Simulation summary

r²SCAN predicts that the (011) surface of K2S3O6 (Pnma) has an E_surf of 0.18 J/m². r²SCAN predicts that Ga3HfZn3 (P4/mmm) has a formation energy from the elements of -0.15 eV/atom. r²SCAN predicts that RbSrBO3 (P213) has a formation energy from the elements of -2.68 eV/atom. r2SCAN+U predicts that Lu2Mn2O7 (Fd-3m) has a max. atomic moment of 2.69 μ_B, a μ_0M_s of 0.59 T and an energy change from FM to the most stable non-FM ordering of 5 meV per magnetic atom. Experiment gives it a saturation moment per atom of 0.4727 μB (powder, 5 K, magnetization versus field). r²SCAN gives CuNi3O6 (P1) a volume per atom of 10.2 Å3/atom. r²SCAN predicts that FeSiTc2 (Fm-3m) has a modulus of rigidity of 126 GPa and a Young's modulus of 326 GPa. r2SCAN+D4 predicts that HfI6V (P-31m) has a volume per atom of 38.6 Å3/atom. r2SCAN+U fit to orders, Monte Carlo gives gamma-sodium ferrite (transition: Néel) a Néel point from a spin-model fit to magnetic orders of 714 K. Experiment gives NaFeO2 (β, orthorhombic, Pna21) a Néel temperature of 723 K. GGA-PBEsol predicts that GaSbTi6 (Pm-3) has a modulus of rigidity of 53 GPa and a Young's modulus of 140 GPa. r2SCAN+rVV10 predicts that BaCaO12P4 (P21/c) has a volume per atom of 13.8 Å3/atom. r2SCAN+rVV10 predicts that Pb2SeS (R-3m) has a modulus of rigidity of 31.6 GPa and a Young's modulus of 80 GPa. HSE gives Ag2ZrTeO6 (R-3) a computed energy gap of 3.53 eV. HSE gives CrCs4Se4 (P42/nmc) a computed Eg^dir of 2.03 eV. r²SCAN gives the (111) surface of PdAu3 (I4/mmm) a vacuum work function of 5.09 eV. r2SCAN+U predicts that cubic O3SrV (Pm-3m) has a theoretical density of 5.45 g/cc, a signed distance to the hull of all other phases (positive above) of 12 meV/atom and a DOS at EF of 0.27 per eV per atom. r²SCAN predicts that CdCr2Te4 (Fd-3m) has a theoretical density of 6.07 g/cc, a signed distance to the hull of all other phases (positive above) of -2 meV/atom and an E_coh per atom of 2.94 eV/atom. r2SCAN+U predicts that Gd2CuO4 (I4/mmm) has a bulk modulus K of 157 GPa. r²SCAN predicts that K2LiO4V (C2/m) has a theoretical density of 2.76 g/cc, a signed distance to the hull of all other phases (positive above) of -13 meV/atom and an E_coh per atom of 4.86 eV/atom. r²SCAN gives AcSb (Fm-3m) a formation energy from the elements of -1.52 eV/atom. the relaxation of a second structure type (r2SCAN) gives MgSnZn (F-43m) an Eg(ZrBeSi-type) − Eg(original phase) at the DFT level of 0.00 eV and a relative volume change on going to the ZrBeSi-type phase of -5.5 %. r²SCAN predicts that B2CoIr5Mg2 (P4/mbm) has a formation energy from the elements of -0.44 eV/atom. r²SCAN predicts that the (110) surface plane of O10Sn3Ti2 (P21) has an E_surf of 1.21 J/m². r2SCAN+U gives Na4CrO5 (I4) (remark: not an altermagnet) a maximum spin polarization of the current over all directions of 0.00 %, a maximal altermagnetic spin-splitting energy of 0.00 eV and an average altermagnetic spin splitting of 0.000 eV. r2SCAN+rVV10 gives the (211) surface plane of aluminum antimonide (F-43m) (remark: may be polar) an E_surf of 1.02 J/m². r2SCAN+rVV10 gives F12MnSb2 (P-1) a theoretical density of 4.39 g/cc, a signed distance to the hull of all other phases (positive above) of -28 meV/atom and an E_coh per atom of 3.88 eV/atom. linear response in PBEsol predicts that LaNi2P2 (I4/mmm) has an electron-phonon coupling constant λ of 0.34. r2SCAN+U predicts that Ca5O12V3 (P212121) has a formation energy from the elements of -3.04 eV/atom. r2SCAN+rVV10 gives the (101) surface plane of scheelite-type BiF4Li an IP of 7.88 eV. r²SCAN predicts that AlO3Si (P-31m) has a theoretical density of 3.19 g/cc, a signed distance to the hull of all other phases (positive above) of 82 meV/atom and an E_coh per atom of 6.29 eV/atom. G0W0 from r2SCAN predicts that NaBa2Al2H11 (I4/mmm) has a computed difference between the direct and fundamental G0W0 band gaps without excitonic effects of 0.00 eV. r²SCAN gives the (01-12) surface plane of hexagonal lanthana (P-3m1) an E_surf of 0.87 J/m². r2SCAN+rVV10 predicts that the (100) surface of LaBiF6 (Amm2) has an E_surf of 0.67 J/m².